Calculated properties

Compound; Space group; Functional; Single-crystal elastic constant C12 [GPa]; Single-crystal elastic constant C44 [GPa]; Maximum spin magnetic moment on a single atom [μB]; Polycrystalline Poisson's ratio ν (Hill average); Longitudinal sound velocity vl (polycrystalline) [km s⁻¹]; Aggregate shear-wave velocity VS [km s⁻¹]; measured
fcc Ni; -; PBE; 156.8; 127.8; 0.649; 0.294; 5.982; 3.230; C12 147.3 GPa (single crystal, 293 K, adiabatic), C44 124.7 GPa (fcc), ordered moment 0.6 μB (for Ni, reduced to saturation at 0 K), Poisson's ratio 0.31 (fcc), longitudinal speed of sound 6040 m/s (298 K), transverse speed of sound 2.96 km/s (293 K, isotropic solid)
bcc Fe; Im-3m; LDA; 199.6; 152.7; 1.919; 0.298; 6.795; 3.645; C12 136 GPa (bcc, single crystal, 300 K, adiabatic), C44 116 GPa (α (ferrite), single crystal), ordered moment 2.18 μB (for Fe, spin moment, 3d plus 4s, neutron diffraction), Poisson's ratio 0.291 (bcc), longitudinal speed of sound 5.97 km/s (polycrystal, 300 K, inelastic X-ray scattering), transverse speed of sound 3.2 km/s (isotropic average)
Co; Fm-3m; r²SCAN; 173.9; 163.1; 1.875; 0.285; 6.226; 3.411; "C12 160 GPa (298 K), C44 92 GPa (298 K), Poisson's ratio 0.337 (β (fcc), 298 K); Co (P63/mmc): longitudinal speed of sound 5.73 km/s (298 K), transverse speed of sound 3000 m/s; Co (cubic close-packed (fcc), nanocrystalline, Fm-3m): ordered moment 1.8 μB (film, 21.6 nm, for Co, 300 K, SQUID magnetometry)"